Ba3CaMgN6Si2 in P-1, no. 2
functional: an estimate of Ce³⁺'s light (r²SCAN+U ΔSCF and a learned potential's force constants)
estimated Ce³⁺ Stokes shift: 0.58 eV
est. emission FWHM per band (Ce³⁺ doublet, 300 K): 317 meV

AgBaTe3Y in Cmcm, no. 63
functional: r²SCAN+rVV10
modulus of rigidity (G): 21 GPa
Young's modulus of elasticity: 53 GPa